First-principles data

Hf2SSe3 (P3m1) by optB88-vdW => theoretical lowest direct bandgap 1.318 eV [experiment: Hf2SSe3 (alloy, P-3m1): band gap = 1.35 eV (300 K, optical absorption edge)]
o-HfO2 (Pca21), P = 8 GPa by PBE => a-axis lattice constant 5.227 angstrom, lattice parameter b 5.014 angstrom, lattice parameter c 5.035 angstrom, ρ_calc 10.60 g/cm^3, average nearest-neighbour interatomic distance 2.058 angstrom [experiment: HfO2 (phase not stated) at ambient pressure: density = 10.108 g/cm³ (X-ray diffraction)]
In2ScAlN4 (R3m), +0.5% biaxial strain in the (0001) plane by SevenNet-0 (machine-learned potential) => cell volume per atom 11.7 A^3/atom
Si (I-43m) by Stillinger-Weber (force field) => cell volume per atom 22.5 A^3/atom [experiment: Si (Fd-3m): volume = 20.02 Å³/atom (diffraction)]
TaGeC2 (P63mc) by PBE => ΔHf 0.36 eV atom⁻¹
WCrO6 (P4/mmm), -3% (001) biaxial strain, out-of-plane dimension fixed by PBE (remark: doubtful) => maximum local spin moment 0.103 μB
SnGe3Se2S2 (Pm), ε_biax = +1.5% in the (001) plane by PW91 (remark: doubtful) => electron effective mass 0.33 m_e
Ge3Sn3N8 (Pm) by WC (remark: doubtful) => hole effective mass mh* harmonically averaged over directions 1.624 m_e
monoclinic GaInO3 (C2/m) by PBE => mean distance d_avg of the 6 nearest atoms from the In site 2.204 angstrom
Pb2SSe (Amm2) by HSE06@PBE => theoretical band gap 1.23 eV [experiment: PbS0.5Se0.5 (alloy, Fm-3m): band gap = 0.33 eV (300 K)]
full-Heusler MnCo2Si by LDA => θD from elastic constants 588.7 K [experiment: Debye temperature = 520 K (calorimetric, low-temperature specific heat)]
Al3PAs2 (Imm2), uniaxial strain ε = +1% along [100] by PBEsol0 => theoretical band gap 2.79 eV
InI (Fm-3m) by r2SCAN => cell volume per atom 42.4 A^3/atom [experiment: InI (Cmcm): volume = 37.35 Å³/atom (diffraction)]
Ag2CrTa6O18 (C2/m) by PBE+U => a-axis lattice constant 13.14 angstrom, lattice parameter b 7.584 angstrom, lattice parameter c 8.310 angstrom, lattice angle β of the conventional cell 90.30 degrees
WAl2 (I41/amd), at 4 GPa by RPBE => density of states within about 0.4 eV of the Fermi energy 0.704 states/eV per atom
Rb3BrI2 (P-3m1) by PBE (remark: without LO-TO splitting) => highest-frequency Γ mode without LO–TO splitting 93 cm^-1